Simulation summary

lead pyroantimonate (Imma) by HSE06 hybrid DFT → mean atomic volume 14 A^3/atom; vs lab value: Pb2Sb2O7 (Fd-3m): volume 12.78 Å³/atom (diffraction)
CaV2PdO8 (P-3) by DFT (PBEsol) (remark: without LO-TO splitting) → highest phonon wavenumber at q = 0 (without LO–TO splitting) 968 cm⁻¹